CoPdNi6Ge4Si4 (Cm) was studied in PET-OMat-S (machine-learned potential), where its K_0 equals 149 GPa.
Within optB88-vdW, TiHfCN (P4mm) is found to have a ΔH_f of -1.61 eV atom⁻¹.
A neutral Mg monovacancy (VMg) (site 1 of 2) in ordered Mg0.6Zn0.4O (R-3m) (vs. pure elements, 40 atoms/cell) was studied in MACE-MPA-0 (machine-learned potential), where its E_f equals 5.51 eV.
A 2D form of 2H-niobium disulfide (4-layer-thick film) was studied in PBE+D3(BJ), where its work function φ equals 6.09 eV.
A neutral F monovacancy (VF) in α-aluminum fluoride (32 atoms/cell) was studied in LDA, where its net μ_spin per cell equals 1 Bohr magnetons and its highest spin moment of any atom equals 0.076 Bohr magnetons.
Within PBEsol, a (110) film of CeTe (about 8 Å thick, with Bi for the outermost Ce) is found to have a work function φ of 4.22 eV.
rock salt thallium bromide (Fm-3m) was studied in SevenNet-l3i5 (machine-learned potential), where its mean atomic volume equals 38.6 Å3/atom. In the lab, TlBr (Pm-3m) shows a volume of 31.52 Å³/atom (diffraction).
Within PBEsol, B substituting for N (site 2 of 2) in TaNbN (P31m) (1 in 9) is found to have an average DOS within approximately ±0.4 eV of the Fermi level of 0.356 states/eV per atom.
Within PBE, a (1 1 1) slab of antifluorite rubidium sulfide (film 13.6 angstroms in thickness) is found to have an E_vac − E_CBM of 1.13 eV.
Within rVV10, a neutral interstitial Ar atom (Ar_i) in vanadium(III) oxychloride (VOCl) (Pmmn) (24-atom supercell at +1.5% (001) epitaxial strain) is found to have a net μ_spin per cell of 16 Bohr magnetons and a highest spin moment of any atom of 1.535 Bohr magnetons.
Within PBEsol, a (0 1 0) slab of InAl2As2Sb (Imm2) (film 6.4 angstroms in thickness) is found to have a computed bandgap of 0.00 eV.
Within rev-vdW-DF2, an In atom occupying a Sn lattice site (InSn) in cotunnite-type stannous chloride (Pnma) (1 out of 8) is found to have an a of 7.741 angstrom, a cell parameter along the b axis of 4.369 angstrom, a c of 9.141 angstrom, an average nearest-neighbor distance at the 7-coordinate dopant site of 2.916 angstrom and a change in average atomic volume of -0.597 %.
A (10-10) slab of wurtzite aluminum antimonide (film 7.5 angstroms in thickness) was studied in HSE06@PBE, where its E_vac − E_CBM equals 3.57 eV. In the lab, AlSb (zincblende, F-43m) shows an electron affinity of 3.65 eV.
Within HSE06, B1 hafnium nitride is found to have a computed bandgap of 0.00 eV. In the lab, HfN (Fm-3m) shows a band gap of 0 eV (a metal, no gap).
Within PET-OMat-S (machine-learned potential), a (0 1 0) slab of WMn (Cmmm) (film 6.4 angstroms in thickness) is found to have a surface energy σ of 2.83 J/m2.
A neutral interstitial Li atom (Li_i) in ordered Hf0.5Zr0.5GeO4 (I-4) (vs. pure elements, 24 atoms/cell) was studied in PBEsol (remark: doubtful: it includes the strain energy of another functional's geometry), where its E_f equals 1.03 eV.
Within LDA, ZrCo6Si6 (P6/mmm) is found to have a mean atomic volume of 11.4 Å3/atom.
Within HSE06, a (11-20)-cut slab of germanium telluride (GeTe) (roughly 8 Å in thickness, outermost Ge sites occupied by Cd) is found to have a computed minimum direct energy gap of 1.554 eV.
Within PBE, the (11-20) surface of BaHgO2 (R-3m) (6.3 Å film) is found to have a surface energy σ of 0.38 J/m2.
A (0 0 1) slab of CrFe2 (Fmmm) (film 11.8 angstroms in thickness) was studied in PBEsol (remark: not the ground state), where its average DOS within approximately ±0.2 eV of the Fermi level equals 1.150 states/eV per atom, its spin polarisation near the Fermi level equals 12.39 % and its highest spin moment of any atom equals 1.992 Bohr magnetons.
titanium monosulfide (TiS) (P-6m2) was studied in r2SCAN (remark: doubtful), where its average DOS within approximately ±0.2 eV of the Fermi level equals 0.155 states/eV per atom.
A sheet of BiSbSe2Te (C2/m) (1 layer) was studied in PBE+D3, where its ionization potential equals 5.40 eV.
ZrCo6Si2Ge4 (P-6m2) was studied in PET-OMat-S (machine-learned potential), where its ΔH_f equals -0.43 eV atom⁻¹.
A neutral Zr-on-Ti antisite (ZrTi) (site 2 of 2) in ordered Hf0.25Zr0.25Ti0.5O2 (P2) (vs. pure elements, 24 atoms/cell) was studied in PBEsol, where its E_f equals -1.11 eV.